trigonal InGa2P3 [P3m1]; PW91; V/N: 23.0 A^3/atom
hexagonal boron nitride (BN) [P-6m2], under uniaxial strain of +3% in the [11-20] direction; rev-vdW-DF2; V/N: 9.0 A^3/atom; vs observed: unstrained BN (F-43m): volume = 5.91 Å³/atom (diffraction)
In3As2Sb [I-4m2]; LDA; V/N: 29.1 A^3/atom
B2 MnPd; GGA-PBEsol (remark: not the ground state); V/N: 14.5 A^3/atom; vs observed: volume = 15.63 Å³/atom (diffraction)
GaAl3O6 [R-3], -1.5% uniaxial strain along [0001]; GGA-PBEsol; V/N: 9.3 A^3/atom
monoclinic MgCdZn2Te4 [Cm], under biaxial strain of +2.25% in the (001) plane; PET-OMat-S (machine-learned potential); V/N: 33.1 A^3/atom
orthorhombic RhIr3O8 [Cmmm], under biaxial strain of -1% in the (001) plane; LDA; V/N: 10.2 A^3/atom
ZrO2 [P42/nmc]; rigid-ion Morse (force field) (remark: doubtful); V/N: 11.0 A^3/atom; vs observed: volume = 11.13 Å³/atom (diffraction)
TiO2 [Fd-3m], -1.2% biaxial strain in the (001) plane; Buckingham (force field); V/N: 25.4 A^3/atom; vs observed: unstrained TiO2 (P42/mnm): volume = 10.39 Å³/atom (diffraction)
orthorhombic MgHgSeTe [Pmm2]; PET-OMat-S (machine-learned potential); V/N: 32.1 A^3/atom
CuAu-ordered GaAlN2 [P-4m2], +2% biaxial strain in the (001) plane; RPBE; V/N: 11.7 A^3/atom
orthorhombic AgCuO4 [Imma], under uniaxial strain of +2% in the [010] direction; MACE-MPA-0 (machine-learned potential); V/N: 14.4 A^3/atom
rhombohedral Cs4BiTaCl12 [R-3m], under biaxial strain of +0.5% in the (0001) plane; PET-MAD-S 1.6+D3(BJ) (machine-learned potential); V/N: 31.6 A^3/atom
orthorhombic Pb3SnO4 [Imma]; LDA; V/N: 18.9 A^3/atom
In2AgF3 [P-3m1]; GGA-PBEsol; V/N: 17.1 A^3/atom
hexagonal PdAg3 [P-6m2]; CHGNet 0.3.0 (machine-learned potential); V/N: 17.2 A^3/atom
2H delafossite cuprous aluminate; GGA-PBEsol; V/N: 10.0 A^3/atom; vs observed: volume = 9.99 Å³/atom (diffraction)
rock-salt barium telluride; PBE+D3(BJ); V/N: 42.4 A^3/atom; vs observed: volume = 42.62 Å³/atom (diffraction)
trigonal CoAuCu [P3m1], at a pressure of 10 GPa; EAM (force field); V/N: 12.8 A^3/atom
tetragonal tantalum dioxyfluoride (TaO2F) [P4_2/mmc], at a pressure of 1.5 GPa; GGA-PBE; V/N: 15.3 A^3/atom
cubic CsLiTa2O6 [Fm-3m]; r²SCAN; V/N: 13.1 A^3/atom
tetragonal BaSrHf2O6 [P4/mmm], under biaxial strain of +1.6% in the (110) plane; RPBE; V/N: 15.2 A^3/atom
tetragonal Fe2Sb [P4/nmm]; rVV10 (remark: not the ground state); V/N: 15.6 A^3/atom
tetragonal Sr2TiHfO6 [P4/mmm]; GGA-PBE; V/N: 13.2 A^3/atom
orthorhombic MoCr2Si6 [C222]; PET-OMat-S (machine-learned potential); V/N: 12.5 A^3/atom
orthorhombic HfTiSi2 [Cmmm]; PET-OMAD-S (machine-learned potential); V/N: 15.7 A^3/atom
trigonal LiPdGaF6 [P-31c]; PET-MAD-S 1.6 (machine-learned potential); V/N: 11.3 A^3/atom
orthorhombic AlSc2N3 [Immm], under uniaxial strain of +0.5% in the [001] direction; GGA-PBE; V/N: 10.6 A^3/atom
TiPdSi2 [P4/mmm]; GGA-PBEsol; V/N: 14.0 A^3/atom
trigonal AlBP2 [P3m1]; PET-OMat-S (machine-learned potential); V/N: 16.1 A^3/atom
SiC [P63/mmc]; GGA-PBE; V/N: 8.4 A^3/atom; vs observed: SiC (24-layer polytype, R3m): volume = 10.37 Å³/atom (diffraction)
hexagonal AuCdSn2 [P-6m2], P-6m2 configuration, 50% heteroatomic pairs; GGA-PBE; V/N: 25.9 A^3/atom